DFT results

## NaPd3H (Pm-3m), compare: mixture
RPBE results
RPBE equilibrium volume: 14.05 Å^3/atom
formation energy computed using the RPBE functional: -0.087 eV/atom

## delafossite CuScO2 (R-3m)
HSE06 hybrid DFT results
remark: without LO-TO splitting
highest optical phonon frequency at Γ: 701 cm⁻¹

## tin(II) monofluorophosphate (SnPO3F) (P21/c)
r2SCAN+rVV10 results
calculated density: 4.14 g cm⁻³
formation energy ΔE_cp relative to the most competing phases: -26 meV atom⁻¹
atomisation energy per atom: 5.02 eV/atom

## InTaO3 (R-3)
HSE06 hybrid DFT results
total magnetic moment per atom: 0.0 μB per atom

## CaPdH2 (P4/mmm)
r2SCAN+rVV10 results
total magnetic moment per atom: 0.0 μB per atom

## Li2ThCl6 (P312)
r2SCAN+rVV10 results
calculated energy gap: 5.0 eV

## Li3ClF6 (Cm)
HSE06 hybrid DFT results
calculated smallest direct band-gap energy E_g,dir: 5.86 eV
calculated density: 2.49 g cm⁻³
formation energy ΔE_cp relative to the most competing phases: 73 meV atom⁻¹

## RbAgPb3 (I4mm)
PBEsol with the coupling to phonons results
electronic specific heat coefficient γ: 8.44 mJ/(mol K²)

## Na2Zn5Sc2S9 (P3m1), temperature: 300
r2SCAN meta-GGA results
four-phonon contribution to the total scattering rate of heat-carrying phonons at 300 K (BTE, r2SCAN): 9 %
phonon MFP at 50% of cumulative κ_L at 300 K from the Boltzmann transport equation with r2SCAN: 25.9 nm

## CaPd2I6 (C2/m)
r2SCAN+rVV10 results
static relative permittivity: 9

## BaPtSb (P63/mmc)
r2SCAN+rVV10, for the best-conducting or the mean polarisation results
remark: above a zero of ε1 at 0.96 eV that is too damped to count
ħω_p of the lowest plasmon (most conductive polarisation or polarisation average): 2.92 eV

## hexagonal Ge2Sb2TeSe4 (P-3m1)
r2SCAN+D4 results
total magnetic moment per atom: 0.0 μB per atom

## CdInAlTe4 (I-4)
r2SCAN+rVV10, averaged at 300 K results
average hole effective mass: 0.66 m_0

## germanium dibromide (GeBr2) (P-3m1)
HSE06 hybrid DFT results
calculated smallest direct band-gap energy E_g,dir: 2.99 eV

## Sr2AgO3 (Immm)
r2SCAN+rVV10, for the best-conducting or the mean polarisation results
photon energy at which the imaginary part of the interband dielectric function reaches 1 (highest-conductivity polarization or polarization average): 2.97 eV
ħω_p of the lowest plasmon (most conductive polarisation or polarisation average): 2.20 eV

## copper cadmium germanium sulfide (Cu2CdGeS4) (Pc)
r2SCAN meta-GGA results
ε_∞: 7.99

## Li2PdSb (F-43m)
PBEsol with the coupling to phonons results
electronic specific heat coefficient γ: 4.14 mJ/(mol K²)

## CaCd2Sb2 (P-3m1)
r2SCAN meta-GGA results
ion-clamped dielectric constant passed to AMSET: 13.3
hole deformation potential: 2.2 eV
POP share of the total hole scattering rate at 600 K (pure crystal): 92 %
p-type conductivity at p = 10¹⁹ cm⁻³ and 600 K (AMSET): 159 S/cm

## Nb2CuC (P63/mmc)
DFT (PBEsol) results
total magnetic moment per atom: 0.0 μB per atom

## baddeleyite-type niobium oxynitride
HSE06 hybrid DFT results
calculated smallest direct band-gap energy E_g,dir: 2.88 eV
observed: NbON (P21/c): optical gap = 2.1 eV (at an unstated temperature, on a film)

## HfZnAl (Imma)
derived from r2SCAN and from Eliashberg theory (on PBEsol's linear response) results
B_c(0 K): 0 mT

## Zr3Ga (I-4)
r2SCAN meta-GGA results
remark: the magnetic order is undecided
total magnetic moment per atom: 0.1 μB per atom

## Sr2ZnP2 (Ibam)
r2SCAN, with polar phonons by Feynman's polaron results
electron large-polaron effective mass: 0.795 m_0

## potassium trichloride (KCl3) (P21)
r2SCAN meta-GGA results
optical dielectric constant calculated with r2SCAN: 3.15